Crystal; Symmetry; System; Functional; Remark; Highest Γ-point phonon frequency [1/cm]; expt.
RuAgZn2; Fm-3m; -; PET-MAD-S 1.6 (machine-learned potential); without LO-TO splitting; 193; -
ZrIrCoAl; F-43m; +2.4% biaxial strain in the (001) plane; HSE06; without LO-TO splitting; 294; -
AlBaMgZn; No. 216; pressurized to 1.5 GPa; HISS+SOC; without LO-TO splitting; 206; -
Sr2PdCuP2; P-6m2; -; GGA-PBEsol; without LO-TO splitting; 320; -
Bi2O5Zr; No. 36; -; PET-OMat-S (machine-learned potential); without LO-TO splitting; 789; -
InAsS3; C2/m; -; PET-OMAD-S+D3(BJ) (machine-learned potential); without LO-TO splitting; 338; -
Cd3Hg2S4Se; No. 160; -; GGA-PBEsol; without LO-TO splitting; 288; -
scheelite-type BiNaO8W2; No. 82; -; PET-OMAD-S (machine-learned potential); without LO-TO splitting; 889; BiNaO8W2 (alloy, I41/a): highest zone-centre phonon = 910 cm⁻¹ (Raman)
BaC2Fe2; No. 139; -; HSE06; without LO-TO splitting; 608; -
CaGa2Se4; No. 97; -; r²SCAN; without LO-TO splitting; 292; -
LiFeTi2O6; R3; -; Hartree-Fock; "not the ground state; without LO-TO splitting"; 815; -
Cu4InLu; No. 216; (001) biaxial strain, ε = +3.6%; HISS; without LO-TO splitting; 248; -
Al4As5P3Sb4; No. 8; -; r²SCAN; without LO-TO splitting; 469; -
β-Mg2Si; -; +1.2% uniaxial deformation along [001]; GGA-PBEsol; without LO-TO splitting; 278; unstrained Mg2Si (Fm-3m): highest zone-centre phonon = 266.9 cm⁻¹ (300 K, infrared-active TO mode)
TiVZr2; No. 216; -; MACE-MPA-0 (machine-learned potential); without LO-TO splitting; 141; -
Mg3Ir2RhIn3; P-62m; -; GGA-PBEsol; without LO-TO splitting; 306; -
NiOZr3; No. 63; +1.5% (010) biaxial strain, out-of-plane dimension fixed; PET-OMAD-S (machine-learned potential); without LO-TO splitting; 425; -
S2Ta3; No. 139; -; rVV10; without LO-TO splitting; 294; -
SiGe4C; P3m1; +2.25% uniaxial strain along [1-100]; r²SCAN; without LO-TO splitting; 644; -
ZrAgAu; I4mm; -; HSE06; without LO-TO splitting; 195; -
Nb3Mo4; R-3m; -; GGA-PBEsol; without LO-TO splitting; 250; -
SnHg2Cd2S5; Imm2; -; GGA-PBEsol; without LO-TO splitting; 274; -
La6MnN2Zn; No. 139; +2.4% (110) biaxial strain, out-of-plane dimension fixed; GGA-PBEsol; without LO-TO splitting; 348; -
PdPt3Zn4; P4/mmm; -; r²SCAN; without LO-TO splitting; 216; -
Sn3V; No. 139; -; SevenNet-0 (machine-learned potential); without LO-TO splitting; 106; -
BiO2Y2; No. 139; +1.5% uniaxial deformation along [100]; GGA-PBEsol; without LO-TO splitting; 534; -
AlNbO4; F-43m; -; GGA-PBEsol; without LO-TO splitting; 1024; -
Br2CsK; No. 166; pressurized to 1 GPa; HSE12; without LO-TO splitting; 125; -
Sb2SnTe4; No. 166; -1.5% strain along [1-100], no Poisson relaxation; rVV10; without LO-TO splitting; 156; unstrained Sb2SnTe4 (rhombohedral septuple-layer, R-3m): highest zone-centre phonon = 162.4 cm⁻¹ (single crystal, 300 K, Raman)
PbTiF6; Fm-3m; -; PET-MAD-S 1.6 (machine-learned potential); without LO-TO splitting; 625; -
CoInTi2; No. 216; -; LDA; without LO-TO splitting; 264; -
CuF6Sn; No. 2; -4.5% uniaxial deformation along [010]; GGA-PBEsol; without LO-TO splitting; 580; -